How well do first-principles methods describe portlandite (Ca(OH)2)?

Highest zone-center phonon (calculated without LO-TO splitting)
- experiment: 3620 cm⁻¹ (Raman spectroscopy)
- experiment: 3645 cm⁻¹ (brucite type, powder, infrared spectroscopy)
- experiment: 3637 cm⁻¹ (portlandite, powder, FTIR)
- calculated, DFT-HSE06: 3875 cm⁻¹
- calculated, PBE+D3(BJ): 3720 cm⁻¹
- calculated, revTPSS: 3668 cm⁻¹
- calculated, DFT-PBE: 3703 cm⁻¹
- calculated, PBE0: 3874 cm⁻¹
- calculated, BEEF-vdW: 3779 cm⁻¹
- calculated, r2SCAN+rVV10: 3790 cm⁻¹
- calculated, DFT-r2SCAN: 3804 cm⁻¹
- calculated, DFT-PBEsol: 3660 cm⁻¹
- calculated, AM05: 3669 cm⁻¹
- calculated, DFT (LDA): 3626 cm⁻¹
- calculated, LAK: 3807 cm⁻¹
- calculated, vdW-DF3-opt2: 3625 cm⁻¹
- calculated, PBE+D3: 3696 cm⁻¹

Lattice constant a
- experiment: 3.59 Å (C6)
- experiment: 3.596 Å (diffraction)
- calculated, rev-vdW-DF2: 3.582 Å
- calculated, DFT-PBEsol: 3.559 Å
- calculated, DFT-PBE: 3.62 Å
- calculated, PBE+D3: 3.587 Å
- calculated, DFT-HSE06: 3.596 Å
- calculated, SCAN: 3.572 Å
- calculated, PBE0: 3.597 Å
- calculated, DFT-r2SCAN: 3.584 Å
- calculated, optB88-vdW: 3.583 Å
- calculated, r2SCAN+rVV10: 3.568 Å
- calculated, r2SCANh: 3.579 Å
- calculated, BLYP: 3.656 Å
- calculated, DFT (LDA): 3.498 Å
- calculated, LAK: 3.597 Å

Transverse speed of sound
- experiment: 3.05 km/s (single crystal, Brillouin scattering)
- calculated, r2SCAN+rVV10: 3.28 km/s

Longitudinal speed of sound
- experiment: 5.15 km/s (single crystal, Brillouin scattering)
- experiment: 5.2 km/s (single crystal, Brillouin scattering)
- calculated, r2SCAN+rVV10: 5.73 km/s